[PBEsol] Ca3Ga8 (Immm), -1% biaxial strain in the (001) plane: N(E) within ~0.4 eV of EF = 0.348 states/eV per atom, E_strain = 1.602 meV atom⁻¹, average in-plane stress (σxx + σyy)/2 (tensile > 0) = -1.298 GPa
[PBEsol] CaNi2Ge2 (I4/mmm): ρλ along the c-axis = 11.29 10⁻¹⁶ Ω m²
[PBEsol] tetragonal PdO (P42/mmc) (remark: doubtful): formation energy from the elements = -0.53 eV/atom [experimental value: formation enthalpy = -112 kJ/mol]
[MACE-MPA-0+D3(BJ) (machine-learned potential)] Ga6Se5S (Cm): atomic volume = 24.2 Å3/atom
[PBEsol] Ca2Mn2N (P4/mmm): N(E) within ~0.4 eV of EF = 0.840 states/eV per atom
[PW91] wurtzite ZnS (P63mc): hole effective mass mh* harmonically averaged over directions = 0.438 m_0 [experimental value: hole mass = 1.4 m_e (along c, top)]
[PBE+U] RbNiGe3O8 (C2): net magnetic moment μ = 0.00 μ_B/atom
[revTPSS] HfCoNiSi2 (I-4m2): N(E) within ~0.2 eV of EF = 0.729 states/eV per atom
[PBEsol] Sn2GePb (P3m1), -2% uniaxial strain along [0001]: lattice parameter along the a axis = 4.521 Å, c-axis lattice parameter = 7.352 Å, mass per unit volume = 6.600 g cm⁻³, average nearest-neighbour interatomic distance = 2.736 Å, shortest bond length from Pb to its first coordination sphere = 2.709 Å, largest Pb–ligand distance in the first coordination shell = 2.825 Å
[PET-OMat-S+D3(BJ) (machine-learned potential)] beta-tridymite SiO2: atomic volume = 17.2 Å3/atom [experimental value: volume = 15.23 Å³/atom (diffraction)]
[LDA] LuAlZrO5 (Amm2), at 6 GPa: me* = 0.65 m_0
[MACE-MPA-0 (machine-learned potential)] In2GaSb3 (Imm2): shear modulus (VRH average) = 20.30 GPa, polycrystalline Young's modulus (Hill) = 52.74 GPa, polycrystalline Poisson's ratio ν (Hill average) = 0.299, Vickers hardness (empirical model) = 3.066 GPa, longitudinal wave velocity of the polycrystalline aggregate = 3.610 km s⁻¹, transverse sound velocity vt of the polycrystalline aggregate = 1.933 km s⁻¹
[PBEsol] Nb4AsP3 (Pmm2), -1.5% uniaxial strain along [010]: E_strain = 2.817 meV atom⁻¹, σ (uniaxial, tension positive) = -3.611 GPa
[LDA] W2CoNi (Pmmm): N(E) within ~0.2 eV of EF = 0.740 states/eV per atom, Fermi-surface average of vF = 3.769 10⁵ m/s
[PBEsol] Ni (remark: doubtful): net magnetic moment μ = 0.66 μ_B/atom [experimental value: saturation moment per atom = 0.605 μB (0 K, absolute saturation)]
[PBE] SnPbGe2 (P-4m2), -0.75% uniaxial strain along [100]: calculated E_gap = 0.00 eV
[PBE] MnNi2Zn (Pmmm): net magnetic moment μ = 1.09 μ_B/atom
[PBE+D3(BJ)] Mo4S3Se2Te3 (Pm), +3% biaxial strain in the (001) plane: hole effective mass mh* harmonically averaged over directions = 0.911 m_0, E_strain = 21.04 meV atom⁻¹, average in-plane stress (σxx + σyy)/2 (tensile > 0) = 5.431 GPa
[vdW-DF-cx] Sc4InAlN6 (Cm): calculated E_gap = 0.80 eV
[rev-vdW-DF2] WTi3Te8 (Imm2): mass per unit volume = 6.988 g cm⁻³, average nearest-neighbour interatomic distance = 2.766 Å, lattice parameter along the a axis = 3.663 Å, unit-cell parameter b = 27.37 Å, c-axis lattice parameter = 6.391 Å, mean bond length between the Ti site and its 6 nearest neighbours = 2.781 Å
[PBEsol] CdZnS2 (P3m1), -1% uniaxial strain along [0001]: hole effective mass mh* harmonically averaged over directions = 0.424 m_0, E_strain = 0.719 meV atom⁻¹, σ (uniaxial, tension positive) = -0.973 GPa
[LAK] WSSe (R3m) (remark: doubtful: it includes the strain energy of another functional's geometry): formation energy from the elements = -0.64 eV/atom
[PBEsol] SnGeSb2TeSe4 (Cm) (remark: doubtful: the gap is so narrow that the bands may be crossed or inverted): calculated min. direct gap = 0.168 eV
[PBEsol] SrSe (Fm-3m), on the lattice of CaSe: mean electronic dielectric constant ε∞ = 6.050, mean long-wavelength refractive index = 2.460, birefringence Δn (ne − no) = 0.000 [experimental value: unstrained SrSe (rock-salt, Fm-3m): electronic permittivity = 4.9]
[PBE] VReSe2S2, nanosheet (remark: doubtful): ionisation energy = 5.34 eV
[PBE] rhombohedral BaTiO3 (R3m): atomic volume = 13.5 Å3/atom [experimental value: volume = 12.84 Å³/atom (diffraction)]
[PET-MAD-S 1.6 (machine-learned potential)] SiC (P-6m2): relative energy E_rel (reference: P63mc structure) = 1412 meV atom⁻¹
[LDA] PbBr2 (Cmce), -0.5% biaxial strain in the (001) plane: atomic volume = 32.9 Å3/atom [experimental value: unstrained PbBr2 (Pnma): volume = 30.34 Å³/atom (diffraction)]
[SCAN] HfTaMoC3 (P-3m1), at 15 GPa: N(E) within ~0.4 eV of EF = 0.319 states/eV per atom
[PBEsol] ZrTiN2 (P4/mmm), -1.6% biaxial strain in the (001) plane: N(E) within ~0.2 eV of EF = 0.393 states/eV per atom, Fermi-surface average of vF = 7.583 10⁵ m/s, E_strain = 12.62 meV atom⁻¹, average in-plane stress (σxx + σyy)/2 (tensile > 0) = -12.04 GPa
[PBE] KTe2O6 (Fd-3m) (remark: without LO-TO splitting): highest optical phonon frequency at Γ = 549 cm^-1
[HSEsol] Rb2ClBr (P4mm): calculated E_gap = 5.10 eV